First-principles data

At the PET-OMat-S (machine-learned potential) level, tetragonal PtNi3Al4 in P4/mmm shows a volume of 12.7 Å³ per atom.
Experimentally, unstrained FeRh (Pm-3m) has a volume of 13.41 Å³/atom (diffraction). According to DFT-PBEsol, B2 FeRh in Pm-3m (-4.5% biaxial strain in the (001) plane) has a volume of 12.9 Å³ per atom.
According to PET-OMat-S (machine-learned potential), Cd2PF in R-3m (remark: doubtful: it relaxed to a cell whose proportions differ from the given one's by over 8%) has a volume of 19.2 Å³ per atom.
According to DFT-PBEsol, tetragonal CsRbAg2F6 in P4/mmm (P4/mmm-ordered, unlike-pair fraction 67%) (remark: doubtful: the cells may differ in a second way, such as a distortion that only some of them made, so their differences needn't come from the stated change) has a volume of 16.6 Å³ per atom.
According to DFT (LDA), orthorhombic TiTaRuCo5 in Pmm2 has a volume of 11.5 Å³ per atom.
At the MACE-MPA-0 (machine-learned potential) level, orthorhombic Hf2ZrNbO8 in Pmm2 shows a volume of 11.3 Å³ per atom.
At the SevenNet-l3i5+D3(BJ) (machine-learned potential) level, rhombohedral BaAl2HfO6 in R32 shows a volume of 10.8 Å³ per atom.
As measured, NbN (Fm-3m) has a volume of 10.50 Å³/atom (diffraction). At the DFT-PBEsol level, NbN in P63mc shows a volume of 12.9 Å³ per atom.
At the PBE+U level, triclinic LiMn8O16 in P1 shows a volume of 11.4 Å³ per atom.
According to PET-MAD-S 1.6 (machine-learned potential), rhombohedral PbCdSe2 in R3m (P = 1 GPa) has a volume of 32.8 Å³ per atom.
At the PBE+U level, orthorhombic Eu2YCo in Pnma shows a volume of 30.7 Å³ per atom.
According to PET-OMat-S (machine-learned potential), orthorhombic MnInAl in Fmmm has a volume of 18.4 Å³ per atom.